ZrRuP (Pnma) | DFT (PBEsol) | average DOS within approximately ±0.4 eV of the Fermi level 0.549 states/eV per atom
L21 VCo2Si | RPBE | magnetization M 0.7 μ_B/atom
ZnBi (Pbca) | r2SCAN+D3(BJ) | average DOS within approximately ±0.4 eV of the Fermi level 0.090 states/eV per atom
WMo2 (001) (I4/mmm), 18.8 Å thick film | DFT (PBEsol) | mean distance to the closest neighbouring atom 2.676 angstrom | distance between the top and bottom atomic planes of the slab 16.98 angstrom | shortest interatomic distance d_min 2.623 angstrom
boron nitride (P-6m2), S_N defect (site 1 of 2), 1/18 substitution | rev-vdW-DF2 | unit-cell parameter a 2.547 angstrom | c lattice constant 6.460 angstrom | avg. dopant–NN distance (3 neighbors) 1.701 angstrom | relative variation of the volume per atom 2.604 %
HZO (110) (I41/a), 3.5 Å thick film | MACE-MPA-0+D3(BJ) (machine-learned potential) | surface energy γ 1.2 J m-2
magnesium metasilicate (001) (C2/m), 11.1 Å thick film | DFT (PBE) | mean distance to the closest neighbouring atom 1.703 angstrom | distance between the top and bottom atomic planes of the slab 10.00 angstrom | shortest interatomic distance d_min 1.594 angstrom
cobalt digermanide (P-3m1) | DFT (PBE) (remark: doubtful) | magnetization M 0.1 μ_B/atom
NaBiZrTiO6 (Cm) | PBE0 | theoretical VBM–CBM gap 5.1 eV
Pb2SeTe (11-20) (R-3m), 4.4 Å thick film | HSE06 hybrid DFT | theoretical lowest direct bandgap 1.946 eV [observed: bulk PbSe0.5Te0.5 (alloy, Fm-3m): band gap = 0.3 eV (300 K, optical gap)]
silver, film with its surfaces parallel to the (0001) planes, ca. 7 Å thick | DFT (PBE) | E_vac − EF 4.5 eV
calcite-type VBO3 (R-3c) | DFT (PBEsol) | unit-cell parameter a 4.602 angstrom | c lattice constant 14.38 angstrom [observed: a = 4.573, c = 14.32 Å (diffraction)]
CdZnCl4 (C2/m), 2D form, number of layers: 2 | PBE+D3(BJ) | IP 7.8 eV
niobium diselenide (P63/mmc), 2D form, number of layers: 3 | PBE+D3(BJ) | average DOS within approximately ±0.2 eV of the Fermi level 0.892 states/eV per atom
rock-salt yttrium bismuthide (001), 9.5 Å thick film | r2SCAN+rVV10 | E_vac − EF 3.7 eV
TiPtNiAl3 (Amm2) | SevenNet-l3i5 (machine-learned potential) (remark: doubtful: it relaxed to a cell whose proportions differ from the given one's by over 8%) | lowest optical phonon frequency at Γ (imaginary shown as negative) 103.5 cm^-1
molybdenum mononitride (P63/mmc), V_Mo× defect (site 1 of 2), in the nitrogen-rich limit, using a cell of 32 atoms | DFT (PBEsol) | formation energy 0.2 eV
Li4Mg2AuGa (R3m), (11-20) surface, 9.2 Å film | WC (remark: doubtful) | average DOS within approximately ±0.2 eV of the Fermi level 0.407 states/eV per atom
YZnAsO (P4/nmm) | DFT-LDA | theoretical lowest direct bandgap 1.226 eV [observed: band gap = 1.9 eV (optical)]
NaPt3B (P6/mmm), B_i× defect, periodic cell with 30 atoms | r2SCAN meta-GGA | largest atomic shift in the host crystal 0.093 angstrom
LaScTe, film with its surfaces parallel to the (100) planes, about 9 Å thick, orientation given in the ordered crystal's axes, with tungsten in place of the outermost scandium | DFT (PBE) | average DOS within approximately ±0.2 eV of the Fermi level 0.718 states/eV per atom
PbGe5 (P21) | PET-OMat-S (machine-learned potential) | atomic volume 24 Å3/atom
SiGeO4 (Cmmm), Sb_Ge defect, 1/4 substitution | revTPSS (remark: doubtful: it includes the strain energy of another functional's geometry) | substitutional energy 3.3 eV
molybdenum, film with its surfaces parallel to the (111) planes, ~10 Å thick, outermost Mo replaced by W | r2SCAN meta-GGA | E_vac − EF 4.2 eV
scandium aluminate (R32) | DFT (PBEsol) | unit-cell parameter a 5.063 angstrom | c lattice constant 13.56 angstrom | mass density 3.969 g cm⁻³ | mean distance to the closest neighbouring atom 1.955 angstrom | average bond length from Al to its 6 closest atoms 1.953 angstrom [observed: ScAlO3 (perovskite, Pnma): density = 4.28 g/cm³]
3R-molybdenum diselenide, 2D form, number of layers: 4 | HSE06@PBE (remark: doubtful) | IP 5.0 eV
WMoN2 (10-10) (P-3m1), 4.9 Å thick film | r2SCAN meta-GGA | E_vac − EF 4.6 eV
HfSi2GeO8 (P-1) | DFT (PBE) | theoretical VBM–CBM gap 2.8 eV
Ga2CO (11-20) (P3m1), 8.3 Å thick film | PBE+D3 (remark: doubtful) | average DOS within approximately ±0.2 eV of the Fermi level 0.091 states/eV per atom
ZnTiSb2 (R3m) | PBE+D3(BJ) | unit-cell parameter a 4.115 angstrom | c lattice constant 19.57 angstrom | mass density 6.191 g cm⁻³ | mean distance to the closest neighbouring atom 2.653 angstrom | average layer spacing d_avg 6.524 angstrom
NaAs (100) (P212121), 5.9 Å thick film | SevenNet-0 (machine-learned potential) | surface energy γ 0.3 J m-2
CrMnO4 (Cmmm), neutral Mn vacancy, 24-atom cell, from the pure elements | DFT (PBEsol) | formation energy 6.3 eV